First-principles data

When SnTe (Fm-3m) is measured, the shear modulus is 20.8 GPa (isotropic average of measured elastic constants), the Young's modulus is 51.2 GPa (ultrasonic pulse echo), the Poisson's ratio is 0.267 (isotropic average of measured elastic constants), the density is 6.5 g/cm³ (cubic, 298 K) and the bulk modulus is 43.5 GPa (cubic, 300 K). At the r2SCAN+rVV10 level, cubic SnTe shows a shear modulus G of 31.7 GPa, a Young's modulus E of 77.6 GPa, a Poisson coefficient of 0.22, a density ρ of 6.45 g/cm^3, a bulk modulus under hydrostatic loading of 46.8 GPa and a universal anisotropic index of 2.4.

According to r²SCAN, AuCuY in P6̄m2 has a shear modulus G of 21.1 GPa, a Young's modulus E of 59.1 GPa, a Poisson coefficient of 0.40, a density ρ of 9.68 g/cm^3, a bulk modulus under hydrostatic loading of 91.1 GPa and a universal anisotropic index of 0.76.

According to r2SCAN+rVV10, Ag₂PSe₅ in P1 has a shear modulus G of 13.1 GPa, a Young's modulus E of 34.2 GPa, a Poisson coefficient of 0.31, a density ρ of 5.43 g/cm^3, a bulk modulus under hydrostatic loading of 26.7 GPa and a universal anisotropic index of 1.2.

According to r²SCAN, FeNi4Cu3 in I4/mmm has a shear modulus G of 76.1 GPa, a Young's modulus E of 202 GPa, a Poisson coefficient of 0.33, a density ρ of 9.08 g/cm^3, a bulk modulus under hydrostatic loading of 193 GPa and a universal anisotropic index of 1.9.

At the r²SCAN level, GaNiCoHf in F4̄3m shows a shear modulus G of 84.0 GPa, a Young's modulus E of 217 GPa, a Poisson coefficient of 0.29, a density ρ of 11 g/cm^3, a bulk modulus under hydrostatic loading of 171 GPa and a universal anisotropic index of 0.49.

At the r²SCAN level, Al₄Au₄Pd₅ in I4/m shows a shear modulus G of 34.4 GPa, a Young's modulus E of 96.2 GPa, a Poisson coefficient of 0.40, a density ρ of 11.9 g/cm^3, a bulk modulus under hydrostatic loading of 159 GPa and a universal anisotropic index of 0.34.

At the r2SCAN+rVV10 level, Sn₃TeS₈ in R3̄m shows a shear modulus G of 20.0 GPa, a Young's modulus E of 50.2 GPa, a Poisson coefficient of 0.25, a density ρ of 4.32 g/cm^3, a bulk modulus under hydrostatic loading of 25.1 GPa and a universal anisotropic index of 4.6.

According to r²SCAN, Y3MgAgAu2Ga2 in Amm2 has a shear modulus G of 29.9 GPa, a Young's modulus E of 80.5 GPa, a Poisson coefficient of 0.34, a density ρ of 8.04 g/cm^3, a bulk modulus under hydrostatic loading of 86.1 GPa and a universal anisotropic index of 3.2.

According to r2SCAN+U, MnVO₅P in P1̄ has a shear modulus G of 53.9 GPa, a Young's modulus E of 135 GPa, a Poisson coefficient of 0.25, a density ρ of 3.91 g/cm^3, a bulk modulus under hydrostatic loading of 83.7 GPa and a universal anisotropic index of 0.81.

At the r2SCAN+rVV10 level, Na₄Ge₂Te₅ in P1̄ shows a shear modulus G of 12.1 GPa, a Young's modulus E of 30.2 GPa, a Poisson coefficient of 0.25, a density ρ of 4.33 g/cm^3, a bulk modulus under hydrostatic loading of 20.0 GPa and a universal anisotropic index of 0.32.

At the r²SCAN level, Hf₄C₃As in P6₃/mmc shows a shear modulus G of 151 GPa, a Young's modulus E of 366 GPa, a Poisson coefficient of 0.21, a density ρ of 12.1 g/cm^3, a bulk modulus under hydrostatic loading of 209 GPa and a universal anisotropic index of 0.06.

At the r²SCAN level, Bi₂CaB₄O₁₀ in P1̄ shows a shear modulus G of 29.3 GPa, a Young's modulus E of 76.4 GPa, a Poisson coefficient of 0.30, a density ρ of 5.45 g/cm^3, a bulk modulus under hydrostatic loading of 61.1 GPa and a universal anisotropic index of 3.5.